Calculated properties

vdW-DF-cx run on RuIn3 in P4_2/mnm, tetragonal finished: volume = 22 Å³/atom
LAK run on HoRh in Pm-3m finished: volume = 20 Å³/atom; vs experiment: volume 19.44 Å³/atom (diffraction)
GGA-PBEsol run on TaNi3 in P2_1/m, monoclinic finished: volume = 12 Å³/atom; vs experiment: TaNi3 (Pmmn): volume 12.22 Å³/atom (diffraction)
LDA run on samarium niobate in C2/c, monoclinic finished: volume = 12 Å³/atom
r2SCAN0 run on A15 Cr3Ir finished: volume = 15 Å³/atom; vs experiment: volume 12.85 Å³/atom (diffraction)
r2SCAN+rVV10 run on Na5Al3F14 in P4/mnc, tetragonal finished: volume = 11 Å³/atom; vs experiment: volume 11.63 Å³/atom (diffraction)
GGA-PBEsol run on potassium trihydrogen selenite in Pbcn, orthorhombic finished: volume = 13 Å³/atom
revPBE+D3 run on fcc copper finished: volume = 11 Å³/atom; vs experiment: volume 11.79 Å³/atom (293 K, diffraction)
vdW-DF3-opt2 run on CeIn3 in Pm-3m, cubic finished: volume = 25 Å³/atom; vs experiment: volume 25.80 Å³/atom (diffraction)
r²SCAN run on full-Heusler Pd2HfGa finished: volume = 16 Å³/atom
r2SCANh run on rock-salt ytterbium monoselenide finished: volume = 26 Å³/atom; vs experiment: volume 22.67 Å³/atom (diffraction)
rev-vdW-DF2 run on hexagonal yttrium disilicide finished: volume = 19 Å³/atom; vs experiment: volume 17.53 Å³/atom (diffraction)
revTPSS run on β-SrCN2 in R-3m finished: volume = 17 Å³/atom; vs experiment: volume 17.12 Å³/atom (293 K, diffraction)
r2SCAN+D4 run on cadmium antimonide in Pbca, orthorhombic finished: volume = 29 Å³/atom; vs experiment: volume 28.46 Å³/atom (diffraction)
BLYP run on La10OSe14 in I4_1/acd, tetragonal finished: volume = 29 Å³/atom; vs experiment: volume 26.70 Å³/atom (293 K, diffraction)
r2SCAN+D3 run on rock-salt europium monoxide finished: volume = 16 Å³/atom; vs experiment: volume 17.01 Å³/atom (diffraction)
HSE06+D3 run on lead germanate in P3, trigonal finished: volume = 17 Å³/atom; vs experiment: volume 16.95 Å³/atom (298 K, diffraction)
optB88-vdW run on rutile NiF2 in P42/mnm finished: volume = 11 Å³/atom; vs experiment: volume 11.11 Å³/atom (diffraction)
r2SCAN+D4 run on BaSn2S5 in Pccn, orthorhombic finished: volume = 26 Å³/atom; vs experiment: volume 25.21 Å³/atom (293 K, diffraction)
GGA-PBE run on C14 ScMn2 in P6_3/mmc, hexagonal finished: volume = 14 Å³/atom
MACE-MPA-0 (a learned potential that was trained on PBE), at its own relaxed structure and not DFT's run on rock-salt barium oxide finished: volume = 22 Å³/atom
vdW-DF-cx run on Fe3Si in Fm-3m finished: volume = 11 Å³/atom; vs experiment: volume 11.34 Å³/atom (diffraction)
revPBE run on lacunar spinel GaV4Se8 in F-43m finished: volume = 21 Å³/atom; vs experiment: volume 20.02 Å³/atom (diffraction)
revTPSS run on YCu2 in Imma, orthorhombic finished: volume = 17 Å³/atom; vs experiment: volume 18.07 Å³/atom (diffraction)